Simulation summary

## Cd2InVAs4 in I-4
DFT (PBE) results
a-axis lattice constant: 6.091 Å
c lattice constant: 11.75 Å
calculated density: 5.258 g/cm3
average nearest-neighbor distance ⟨dNN⟩: 2.492 Å

## Ba3MgNb2O9 in P-3m1, -3.6% uniaxial strain along [0001]
DFT (PBEsol) results
volume: 13.3 Å³/atom
measured: unstrained Ba3MgNb2O9 (P-3m1): volume 13.64 Å³/atom (diffraction)

## trigonal AuSe2Y in No. 156
SevenNet-0 (machine-learned potential) results
remark: doubtful: it relaxed to a cell whose proportions differ from the given one's by over 8%
volume: 30.5 Å³/atom

## GePbC2 in P-6m2
rev-vdW-DF2 results
remark: doubtful
elastic tensor component C44: 11.20 GPa
νH: 0.272

## BaTiNi2Sb2 in R3m, -1% uniaxial strain along [0001]
MACE-MPA-0 (machine-learned potential) results
E_strain: 0.619 meV per atom
σ_uniaxial (tensile > 0): -0.853 GPa

## hexagonal La2SSe2 in No. 187
MACE-MPA-0 (machine-learned potential) results
volume: 34.9 Å³/atom

## hexagonal Al6CuIr in No. 187, at a pressure of 1.5 GPa
DFT (PBE) results
relative volume change: -1.213 %

## tetragonal HfO8Sn3 in No. 111, at a pressure of 6 GPa
DFT (r2SCAN) results
volume: 11.0 Å³/atom

## PtNi2 in Cmcm
DFT (r2SCAN) results
remark: doubtful: it includes the strain energy of another functional's geometry
relative energy E_rel (reference: I4/mmm ordering): -38.73 meV per atom

## monoclinic Ga3In3S2Se4 in No. 8
GLLB-SC results
computed minimum direct band gap: 1.563 eV

## rhombohedral Al2O6TiY in No. 146
DFT (r2SCAN) results
calculated density: 4.634 g/cm3
average nearest-neighbor distance ⟨dNN⟩: 1.952 Å
a-axis lattice constant: 5.167 Å
c lattice constant: 13.33 Å
mean distance d_avg of the 6 nearest atoms from the Ti site: 2.048 Å

## monoclinic La3O6Y in No. 8, -1% (001) biaxial strain
DFT (PBEsol) results
volume: 15.1 Å³/atom